Benchmark for YbAuSb (P63mc)

Lattice constant c
- experiment: 7.995 Å (diffraction)
- experiment: 7.765 Å (GaGeLi type)
- experiment: 7.729 Å (diffraction)
- calculated, r²SCAN: 7.653 Å

Lattice constant a
- experiment: 4.452 Å (diffraction)
- calculated, r²SCAN: 4.669 Å

Volume
- experiment: 23.99 Å³/atom (diffraction)
- calculated, PBEsol: 23.16 Å³/atom
- calculated, SevenNet-l3i5 (machine-learned potential): 24.52 Å³/atom
- calculated, r²SCAN: 24.08 Å³/atom
- calculated, r2SCAN+rVV10: 23.56 Å³/atom